At the HSE06+D3(BJ) level, C3H10Cl2N2O4 [No. 2] shows an average volume per atom of 9.8 Å³/atom. When it is measured, the volume is 9.76 Å³/atom (100 K, diffraction).
According to r2SCAN, Co6Ti4ScMg [No. 139] (under 15 GPa) has a density of electronic states g(E) within roughly 0.4 eV on either side of the Fermi level of 0.396 states/eV per atom, a DOS spin polarization near E_F of 70.63 % and a maximum local spin moment of 1.049 Bohr magnetons.
According to PBEsol, SrGaTaO5 [C2/c] (+1.5% uniaxial strain along [010], other dimensions held) has a m_h* (harmonic average over directions) of 2.445 m0, an E(ε) − E(0) of 2.085 meV/atom and a uniaxial stress σ (positive in tension) of 3.616 GPa.
At the PBEsol level, MgZn3S2Se2 [R3m] shows an average volume per atom of 21.6 Å³/atom.
At the r2SCAN+rVV10 level, YbNaO2 [No. 166] shows an average volume per atom of 12.8 Å³/atom.
According to HSE06, NaAu3HfTe4 [P-43m] (+3.6% biaxial strain in the (001) plane, other dimensions held) has an average nearest-neighbor distance of 2.809 Å, a min. Te–1NN distance of 2.729 Å and a d_max from Te to its first coordination shell of 3.081 Å.
According to HSE06, AgHg2InS4 [Cm] (remark: doubtful: it includes the strain energy of another functional's geometry) has an E_f of -0.36 eV atom⁻¹.
At the r2SCAN level, TiNiO3 [No. 155] (ε_biax = -4.5% in the (0001) plane, all other strains zero) (remark: not the ground state) shows a maximum local spin moment of 1.594 Bohr magnetons, an E(ε) − E(0) of 70.58 meV/atom and a mean in-plane stress (negative in compression) of -26.95 GPa. When unstrained TiNiO3 (R-3) is measured, the ordered moment is 2.3 μB (for Ni, neutron diffraction).
At the PET-OMat-S (machine-learned potential) level, Fe2Se3 [No. 148] shows a lowest Γ-point phonon frequency excluding acoustic modes (imaginary reported as negative) of 32.51 cm⁻¹.
At the BLYP+D3(BJ) level, SnSiO3 [No. 160] (remark: doubtful) shows an average electron effective mass of 0.31 m0.
According to LDA, Zr6CAs [No. 148] has an E_f of -0.43 eV atom⁻¹.
According to MACE-MPA-0 (machine-learned potential), RbScGaF7 [Amm2] (-2.4% uniaxial strain along [001]) has an E(ε) − E(0) of 2.164 meV/atom and a uniaxial stress σ (positive in tension) of -2.083 GPa.
According to SCAN, HfBaSe3 [No. 38] has an E_f of -1.79 eV atom⁻¹.
According to PBEsol, SrP6 [Fddd] has an average volume per atom of 20.1 Å³/atom.
According to HSEsol, Ta4Ru2NiPdSn4 [I-4] has an average electron effective mass of 0.54 m0.
According to r2SCAN, V2CaO6 [No. 12] (biaxially strained by -2.4% in the (001) plane) has an average volume per atom of 13.8 Å³/atom.
At the LAK level, Hg2C [No. 225] shows an E_f of 1.90 eV atom⁻¹.
At the r2SCAN level, ReW8 [No. 139] (fixed Nb8Re cell) shows a density of electronic states g(E) within roughly 0.2 eV on either side of the Fermi level of 0.568 states/eV per atom, a VRH shear modulus G of 121.8 GPa, an aggregate Young's modulus Y (VRH) of 304.4 GPa, a C11 of 376.2 GPa, a C12 of 117.3 GPa and a C13 of 110.4 GPa.
According to PBEsol, rock-salt NaF (biaxially strained by -1.6% in the (001) plane) has a mass density of 2.885 g/cm3, an average nearest-neighbor distance of 2.277 Å, a min. F–1NN distance of 2.277 Å, a d_max from F to its first coordination shell of 2.330 Å and a strain along the (001) plane normal of 0.694 %. When unstrained NaF (cubic, Fm-3m) is measured, the density is 2.79 g/cm³ (single crystal, 298 K).
At the PET-OMat-S (machine-learned potential) level, Y3Lu3Zn2N2 [R-3m] (remark: without LO-TO splitting) shows a highest Γ-point phonon frequency of 416 cm⁻¹.
According to r2SCAN, Co4Ga3Pb [P4/mmm] has a calculated band gap of 0.00 eV.
At the PBEsol level, Al2YLa [No. 123] shows an average volume per atom of 24.5 Å³/atom.
At the HSE06 level, Pt2VMoSe8 [No. 10] shows a magnetic moment per atom of 0.28 μB per atom.
At the HSE06 level, TeSe3O [No. 1] (biaxially strained by +1.5% in the (001) plane) shows a calculated direct band gap of 1.954 eV.
According to r2SCAN, SnPdTi6 [No. 148] has a unit-cell parameter a of 7.255 Å, a c-axis lattice parameter of 8.889 Å, a mass density of 6.298 g/cm3 and an average nearest-neighbor distance of 2.574 Å.
According to HSE06, Li4Y4Se3STe4 [No. 6] has a calculated direct band gap of 2.577 eV and a m_h* (harmonic average over directions) of 0.508 m0.
According to r2SCAN, InAuCoSb [No. 6] (Pm site ordering, fraction of unlike pairs = 50%) has a density of electronic states g(E) within roughly 0.4 eV on either side of the Fermi level of 0.577 states/eV per atom and a ΔE vs. Pmn21 order of 0.003 meV/atom.
According to SevenNet-l3i5 (machine-learned potential), Pt4Pd [No. 12] has a lowest Γ-point phonon frequency excluding acoustic modes (imaginary reported as negative) of 82.75 cm⁻¹.
According to r2SCAN, AuIr5 [No. 123] has a C33 of 428.4 GPa, a C44 of 137.7 GPa, a ν (Hill average) of 0.297, a polycrystalline P-wave velocity of 4.844 km/s, a speed of sound (shear waves, polycrystal) of 2.601 km/s and a Debye temperature derived from elastic moduli of 352.1 K.
At the r2SCAN+rVV10 level, FeNb6Sb2 [No. 189] shows a density of electronic states g(E) within roughly 0.2 eV on either side of the Fermi level of 0.661 states/eV per atom.
According to r2SCAN, orthorhombic GeS (applied [010]–[001] shear of +5.4%) has an average electron effective mass of 0.32 m0.
At the PBEsol level, Ni7W [No. 225] shows a density of electronic states g(E) within roughly 0.2 eV on either side of the Fermi level of 1.106 states/eV per atom, a DOS spin polarization near E_F of -18.91 % and a maximum local spin moment of 0.386 Bohr magnetons.